DFT results

r2SCAN+rVV10 run on ordered Rb0.5K0.5AlH4 in Cmmm finished: min. optical phonon freq. at Γ (imag. as negative) = 40.29 cm⁻¹
PBE0@PBE run on ordered Hf0.5Zr0.5Se2 in P-3m1 finished: computed direct band gap = 2.681 eV
HSE06@PBE run on B1 LiF, +1% axial strain along [001] at fixed cross-section finished: computed VBM–CBM gap = 10.93 eV; vs lab value: unstrained LiF (Fm-3m): band gap 13.7 eV (single crystal, direct)
PBEsol run on Ba2ZrTiO6 in P4/mmm, +1.2% biaxial strain in the (001) plane finished: relative change in the (001) interplanar spacing = -0.698 %
SCAN run on fluorite-type PtIn2 finished: volume = 21.2 Å³ per atom; vs lab value: volume 21.48 Å³/atom (diffraction)
PBE run on Ag6AlSb in Pmm2, +1% uniaxial strain along [010] finished: near-Fermi-level density of states (DOS, window half-width ≈ 0.2 eV) = 0.281 states/eV per atom, energy relative to the unstrained structure = 0.169 meV per atom, uniaxial stress (+ tensile, − compressive) = 0.259 GPa
EAM (force field) run on TaMoCo6 in P4/mmm finished: volume = 12.3 Å³ per atom
CHGNet 0.3.0 (machine-learned potential) run on Co3NiSi4 in R3, ε_biax = +1.5% in the (0001) plane, all other strains zero finished: energy relative to the unstrained structure = 6.000 meV per atom, ⟨σ∥⟩ (tension positive) = 5.917 GPa
PBEsol run on ordered MoSe0.25Te1.75 in P3m1 finished: computed VBM–CBM gap = 0.45 eV
RPBE run on TaMnNiAl in F-43m finished: near-Fermi-level density of states (DOS, window half-width ≈ 0.2 eV) = 0.802 states/eV per atom, mean Fermi speed = 2.807 10⁵ m/s
r2SCAN run on Zn2Cr2Ta2O9 in C2 finished: total magnetic moment per atom = 0.53 μB/atom
PBE run on NaScF4 in R-3m (remark: without LO-TO splitting) finished: highest-frequency Γ mode without LO–TO splitting = 466 cm⁻¹
PET-MAD-S 1.6 (machine-learned potential) run on CdZn4S3Se2 in R3m finished: min. optical phonon freq. at Γ (imag. as negative) = 33.94 cm⁻¹
PBEsol run on Ti3MoAl8 in Imm2, +3% biaxial strain in the (001) plane, other dimensions held finished: near-Fermi-level density of states (DOS, window half-width ≈ 0.4 eV) = 0.604 states/eV per atom, energy relative to the unstrained structure = 22.36 meV per atom, ⟨σ∥⟩ (tension positive) = 7.348 GPa
PET-MAD-S 1.6 (machine-learned potential) run on ordered In0.75Ga0.25P in I-43m finished: min. optical phonon freq. at Γ (imag. as negative) = 21.83 cm⁻¹
HSE06@PBE run on ordered GaTe0.125Se0.875 in P3m1 finished: computed VBM–CBM gap = 1.22 eV
PBEsol run on Li13Sn5 in P-3m1, at p = 3 GPa finished: near-Fermi-level density of states (DOS, window half-width ≈ 0.4 eV) = 0.176 states/eV per atom
PBEsol run on Fe3Al in Pm-3m, at 12 GPa finished: density = 7.321 g cm⁻³, mean NN distance = 2.499 angstrom, shortest interatomic distance involving Fe = 2.499 angstrom; vs lab value: Fe3Al (DO3, Fm-3m) at ambient pressure: density 6720 kg/m³, or 6.72 g/cm³ (nominal Fe3Al, alloy listed with about 2.5 wt% Cr and 1 wt% Nb)
r2SCAN run on ordered Sr0.5Ca0.5Mn2O4 in Immm finished: total magnetic moment per atom = 0.00 μB/atom
PBEsol run on β-Si3N4, biaxially strained by -0.8% in the (10-10) plane finished: volume = 10.4 Å³ per atom; vs lab value: unstrained Si3N4 (P63/m): volume 10.39 Å³/atom (150 K, diffraction)
r2SCAN run on TiTaGe2 in Pmm2 finished: near-Fermi-level density of states (DOS, window half-width ≈ 0.2 eV) = 0.404 states/eV per atom, mean Fermi speed = 6.289 10⁵ m/s
r2SCAN run on hexagonal-diamond Ge in P63/mmc, +2.4% biaxial strain in the (10-10) plane finished: energy relative to the unstrained structure = 13.61 meV per atom, ⟨σ∥⟩ (tension positive) = 3.724 GPa
PET-OMAD-S (machine-learned potential) run on CaIn2Sn in P4/mmm finished: min. optical phonon freq. at Γ (imag. as negative) = 68.57 cm⁻¹
RPBE run on V2CO2, freestanding sheet finished: near-Fermi-level density of states (DOS, window half-width ≈ 0.2 eV) = 0.672 states/eV per atom, spin polarization near the Fermi level = 56.32 %, maximum atom-resolved spin moment = 0.831 Bohr magnetons
PBE+D3(BJ) run on SnSbF in P-6m2 finished: volume = 20.3 Å³ per atom
PBEsol run on CaMnSb2 in I4/mmm, at p = 8 GPa finished: maximum atom-resolved spin moment = 3.159 Bohr magnetons
PBE run on TiTeO4 in Cmmm, lattice parameters set to HfTeO4 values finished: mean NN distance = 2.083 angstrom, ⟨dNN⟩ (Ti site, 6-fold coordination) = 2.065 angstrom
PET-OMat-S+D3(BJ) (machine-learned potential) run on tetragonal BaSnF4, uniaxial strain ε = +3% along [110] finished: volume = 17.5 Å³ per atom
PBE run on Ti4C3N in Pm-3m finished: near-Fermi-level density of states (DOS, window half-width ≈ 0.2 eV) = 0.225 states/eV per atom, Voigt–Reuss–Hill shear modulus = 194.6 GPa, Hill Young's modulus EH = 466.6 GPa, single-crystal elastic constant C11 = 531.4 GPa, single-crystal elastic constant C12 = 121.9 GPa, single-crystal elastic constant C44 = 188.1 GPa
vdW-DF-cx run on double perovskite Ba2NiMoO6 (remark: not the ground state) finished: maximum atom-resolved spin moment = 1.551 Bohr magnetons; vs lab value: ordered moment 2.04 μB (for Ni, neutron powder diffraction)
LDA run on B4 ZnO, uniaxial strain ε = -0.8% along [1-100] finished: computed VBM–CBM gap = 0.66 eV; vs lab value: unstrained ZnO (P63mc): band gap 3.4 eV (298 K)
PBE+D3(BJ) run on Cd2AsCl in P3m1 (remark: without LO-TO splitting) finished: highest-frequency Γ mode without LO–TO splitting = 207 cm⁻¹